DFT results

Within PET-MAD-S 1.6 (machine-learned potential), AlF₄Rb (P4/mmm, no. 123) is found to have a volume of 14.0 Å³/atom. Experiment gives it a volume of 14.07 Å³/atom (diffraction).
Within GFN1-xTB (tight binding), W3SnSSe7 (P3m1) (-1.6% biaxial strain in the (0001) plane) (remark: doubtful: it relaxed to a cell whose proportions differ from the given one's by over 8%) is found to have a volume of 18.7 Å³/atom.
Within PBEsol, ordered Ta₀.₄Nb₀.₆N (R3̄m, no. 166) (external pressure of 10 GPa) is found to have a volume of 10.2 Å³/atom.
AlLuO₃ (Cm, no. 8) was studied in MACE-MPA-0+D3(BJ) (machine-learned potential), where its volume equals 11.7 Å³/atom.
Within PBEsol, O₈PbRu₃ (C2/m, no. 12) (uniaxial strain ∥ [001]: -2%) is found to have a volume of 11.3 Å³/atom.
Within PBEsol, D022-Ga₃Ti is found to have a volume of 15.2 Å³/atom. Experiment gives it a volume of 15.75 Å³/atom (diffraction).
alpha-quartz GeO2 (P3221) was studied in rigid-ion Morse (force field), where its volume equals 16.6 Å³/atom. Experiment gives it a volume of 13.54 Å³/atom (298 K, diffraction).
Within SevenNet-l3i5 (machine-learned potential), Ga₃O₆Y (R3, no. 146) is found to have a volume of 11.1 Å³/atom.
Fe₄Ga₂NbTa (R3̄m, no. 166) was studied in PBE, where its volume equals 12.9 Å³/atom.
δ-NNb was studied in LDA, where its volume equals 10.3 Å³/atom. Experiment gives it a volume of 10.57 Å³/atom (diffraction).
Within r2SCAN, SnSF2 (P4/mmm) (remark: doubtful) is found to have a volume of 20.6 Å³/atom.
Within r2SCAN, YNi4B (P6/mmm) (+2.4% biaxial strain in the (10-10) plane) is found to have a volume of 12.5 Å³/atom.
ordered Si₀.₂₅Ge₀.₇₅ (C2/m, no. 12) was studied in PBEsol, where its volume equals 22.2 Å³/atom.
LaRu3Si2 (P6/mmm) (at 4 GPa) was studied in CHGNet 0.3.0 (machine-learned potential), where its volume equals 16.5 Å³/atom. Measurements on LaRu3Si2 (P63/m) at ambient pressure find a volume of 16.55 Å³/atom (diffraction).
Within PET-OMat-S (machine-learned potential), MgO₁₀Sn₄Zn (Amm2, no. 38) (biaxially strained by +1% in the (001) plane) is found to have a volume of 13.8 Å³/atom.
HfO₆RuSr₂ (P4/mbm, no. 127) (biaxially strained by -1% in the (001) plane) was studied in r2SCAN, where its volume equals 12.6 Å³/atom.